Calculated properties

Task: estimate the DFT-r2SCAN result for delafossite CuCoO2.
Answer: largest principal value of the r2SCAN BTE lattice thermal conductivity tensor at room temperature 109.96 W m⁻¹ K⁻¹

Task: estimate the r2SCAN+rVV10 result for rhombohedral CdGaSbS in R3m, No. 160.
Answer: largest principal value of the r2SCAN BTE lattice thermal conductivity tensor at room temperature 12.74 W m⁻¹ K⁻¹

Task: estimate the DFT-r2SCAN result for monoclinic La2GaN3 in C2/c, No. 15.
Answer: largest principal value of the r2SCAN BTE lattice thermal conductivity tensor at room temperature 2.81 W m⁻¹ K⁻¹

Q: What does r2SCAN+rVV10 give for Pb2P2S6 in P21/c?
A: The largest principal value of the r2SCAN BTE lattice thermal conductivity tensor at room temperature is 0.69 W m⁻¹ K⁻¹.

Task: estimate the DFT-r2SCAN result for CdZn4Se5 in I-4 (temperature: 300).
Answer: largest principal value of the r2SCAN BTE lattice thermal conductivity tensor at room temperature 8.48 W m⁻¹ K⁻¹, r2SCAN-BTE orientationally averaged lattice thermal conductivity at room temperature in the isotopically pure limit 8.60 W m⁻¹ K⁻¹, four-phonon contribution to the total scattering rate of heat-carrying phonons at room temperature (BTE, r2SCAN) 13.3 %, phonon MFP at 50% of cumulative κ_L at room temperature from the Boltzmann transport equation with r2SCAN 195.3 nm, lattice thermal conductivity κ_a at room temperature from r2SCAN BTE calculations 8.48 W m⁻¹ K⁻¹ and lattice contribution to the thermal conductivity along b at room temperature (Boltzmann transport, r2SCAN meta-GGA) 8.48 W m⁻¹ K⁻¹

Q: What does DFT-r2SCAN give for CuPdSbS3 in P212121?
A: The largest principal value of the r2SCAN BTE lattice thermal conductivity tensor at room temperature is 4.32 W m⁻¹ K⁻¹.

Q: What does DFT-r2SCAN give for Mg2GeSiN4 in Pmn21?
A: The largest principal value of the r2SCAN BTE lattice thermal conductivity tensor at room temperature is 74.91 W m⁻¹ K⁻¹.

Q: What does DFT-r2SCAN give for orthorhombic KTaWO6 in Ima2, No. 46?
A: The largest principal value of the r2SCAN BTE lattice thermal conductivity tensor at room temperature is 1.86 W m⁻¹ K⁻¹.

Q: What does r2SCAN+rVV10 give for orthorhombic Mg3ZnS4 in Pmn21, No. 31 (temperature: 300)?
A: The largest principal value of the r2SCAN BTE lattice thermal conductivity tensor at room temperature is 14.16 W m⁻¹ K⁻¹, the r2SCAN-BTE orientationally averaged lattice thermal conductivity at room temperature in the isotopically pure limit is 14.14 W m⁻¹ K⁻¹, the four-phonon contribution to the total scattering rate of heat-carrying phonons at room temperature (BTE, r2SCAN) is 9.6 %, the phonon MFP at 50% of cumulative κ_L at room temperature from the Boltzmann transport equation with r2SCAN is 90.1 nm, the lattice thermal conductivity κ_a at room temperature from r2SCAN BTE calculations is 13.99 W m⁻¹ K⁻¹ and the lattice contribution to the thermal conductivity along b at room temperature (Boltzmann transport, r2SCAN meta-GGA) is 12.39 W m⁻¹ K⁻¹.

Q: What does DFT-r2SCAN give for rhombohedral Mg2TeSe in R3m, No. 160?
A: The largest principal value of the r2SCAN BTE lattice thermal conductivity tensor at room temperature is 14.11 W m⁻¹ K⁻¹.

Q: What does DFT-r2SCAN give for half-Heusler YNiSb (temperature: 300)?
A: The largest principal value of the r2SCAN BTE lattice thermal conductivity tensor at room temperature is 9.10 W m⁻¹ K⁻¹, the r2SCAN-BTE orientationally averaged lattice thermal conductivity at room temperature in the isotopically pure limit is 9.33 W m⁻¹ K⁻¹, the four-phonon contribution to the total scattering rate of heat-carrying phonons at room temperature (BTE, r2SCAN) is 12.0 %, the phonon MFP at 50% of cumulative κ_L at room temperature from the Boltzmann transport equation with r2SCAN is 23.8 nm, the lattice thermal conductivity κ_a at room temperature from r2SCAN BTE calculations is 9.10 W m⁻¹ K⁻¹ and the lattice contribution to the thermal conductivity along b at room temperature (Boltzmann transport, r2SCAN meta-GGA) is 9.10 W m⁻¹ K⁻¹.
As measured, YNiSb (F-43m) has a thermal conductivity of 2.3 W/(m K) (300 K, lattice part).

Q: What does r2SCAN+rVV10 give for tetragonal HgZnTe2 in P-4m2, No. 115?
A: The largest principal value of the r2SCAN BTE lattice thermal conductivity tensor at room temperature is 1.68 W m⁻¹ K⁻¹.

Task: estimate the DFT-r2SCAN result for triclinic RuSi4P4 in P1, No. 1.
Answer: largest principal value of the r2SCAN BTE lattice thermal conductivity tensor at room temperature 43.59 W m⁻¹ K⁻¹

Q: What does DFT-r2SCAN give for zircon-type hafnium silicate?
A: The largest principal value of the r2SCAN BTE lattice thermal conductivity tensor at room temperature is 22.23 W m⁻¹ K⁻¹.

Q: What does r2SCAN+rVV10 give for monoclinic AgMgInTe3 in Cm, No. 8?
A: The largest principal value of the r2SCAN BTE lattice thermal conductivity tensor at room temperature is 2.05 W m⁻¹ K⁻¹.

Q: What does DFT-r2SCAN give for monoclinic CuCdGaS3 in Cm, No. 8?
A: The largest principal value of the r2SCAN BTE lattice thermal conductivity tensor at room temperature is 7.25 W m⁻¹ K⁻¹ and the increase in κ_L from natural abundance to isotopically pure at room temperature in r2SCAN is 1.62 %.